C9H7FeO4 (P-1): calculated and measured properties

### Volume
| source | value | notes |
|---|---|---|
| r2SCAN+rVV10 | 9.71 Å³/atom | calculated |
| lab | 10.16 Å³/atom | 150 K, diffraction |